DFT results

r2SCAN meta-GGA gives DyPtGa2 [Cmcm, orthorhombic] (remark: 4f levels left out) a calculated energy band gap of 0.00 eV.

HSEsol predicts that Cu3TaSe2S2 [Cmm2, orthorhombic] has a calculated energy band gap of 2.60 eV.

HSE06 hybrid DFT gives Bi3(Se2O5)(SeO3)3F [P21, monoclinic] a calculated energy band gap of 4.88 eV.

HSE06 hybrid DFT gives Sn2Te2Se [R-3m, rhombohedral] a calculated energy band gap of 0.00 eV.

HSE06 hybrid DFT gives AgInSiSe4 [I-4, tetragonal] a calculated energy band gap of 2.26 eV.

HSE06 hybrid DFT gives MgHgZn2Se4 [I-4, tetragonal] a calculated energy band gap of 1.87 eV.

Measurements on GaSe (P63/mmc) find a band gap of 2.09 eV (hexagonal). r2SCAN+D4 predicts that 2H beta-GaSe has a calculated energy band gap of 1.51 eV.

Experimentally, Y1.5In0.5O3 (alloy, Ia-3) has a band gap of 4.7 eV (film, UV-vis transmission). DD-r2SCANH with spin-orbit coupling gives Y3InO6 [Ia-3, cubic] a calculated energy band gap of 5.10 eV.

r2SCAN meta-GGA gives Li7Cd2 [P-3m1, trigonal] a calculated energy band gap of 0.00 eV.

HSE06 hybrid DFT predicts that CsLaW2O8 [P4/nnc, tetragonal] has a calculated energy band gap of 6.13 eV.

Experimentally, YScO3 (phase not stated) has a band gap of 5.8 eV (film, co-sputtered on Ge). evGW0 predicts that YScO3 [Ibca, orthorhombic] has a calculated energy band gap of 6.56 eV.

HSE06 hybrid DFT predicts that Ag8Hg3Ge4WTe8S8 [P1] has a calculated energy band gap of 0.31 eV.